Calculated properties

compound & symmetry & case & experiment & functional & computed VBM–CBM gap [eV] \\
\hline
ordered Sr$_{0.5}$Ca$_{0.5}$GeSe$_2$ & No. 10 & -1.2% biaxial strain in the (001) plane & - & DFT-r2SCAN & 1.69 \\
Sn$_3$AlLu$_2$O$_6$ & No. 12 & - & - & DFT-HSE06 & 0.00 \\
InGaS3 & Cmc21 & - & InGaS3 (P61): band gap 2.73 eV (imaging spectroscopic ellipsometry) & HSE12+SOC & 3.10 \\
YRb$_3$I$_6$ & No. 148 & - & - & TPSSh & 4.46 \\
InTi$_3$N & No. 47 & - & - & DFT (LDA) & 0.00 \\
PbIn$_2$Br$_2$I$_2$ & No. 12 & - & - & DFT-PBEsol & 1.22 \\
La$_2$OTeS & No. 46 & - & - & DFT-HSE06 & 1.49 \\
GeTiO$_4$ & No. 65 & - & - & HSEsol & 2.78 \\
Ag$_3$PdN & No. 221 & - & - & DFT-PBEsol & 0.00 \\
CaPtFeSi2 & I-4m2 & - & - & DFT-HSE06 & 0.00 \\
Ga3P2As & I-4m2 & -1% biaxial strain in the (001) plane & - & DD-r2SCANH & 2.05 \\
AlGa$_2$B$_3$N$_2$P$_4$ & No. 8 & +1.5% biaxial strain in the (001) plane, other dimensions held & - & r2SCANh & 0.98 \\
LiBa2CuBi2 & P-6m2 & - & - & DFT-HSE06 & 0.46 \\
Ag$_2$GeS$_2$Te & No. 36 & - & - & HLE16 & 1.35 \\
In$_2$BP$_3$ & No. 119 & +3% uniaxial strain along [001] & - & DFT-HSE06 & 1.07 \\
ZnCsAs & No. 12 & at 1 GPa & - & mBJ & 1.75 \\
AgYTeSe & No. 35 & - & - & DFT-HSE06 & 1.39 \\
MgCuAl & I4mm & on the lattice of MgZnAl & - & SCAN & 0.00 \\
CuNiTiMg & No. 216 & - & - & DFT-HSE06 & 0.00 \\
IrPt & Pm-3m & - & - & WC & 0.00 \\
HfSSe & No. 156 & - & - & HSE06+D3(BJ) & 0.84 \\
La2H2ClI3 & P3m1 & on the lattice of Y2H2ClI3 & - & DD-PBE0 & 4.06 \\
GaIn$_2$Cd$_3$P$_3$Se$_3$ & No. 8 & - & - & DD-r2SCANH & 1.63 \\
Al$_2$ScRb$_3$Sb$_3$H$_3$ & No. 146 & - & - & DFT-HSE06 & 2.33 \\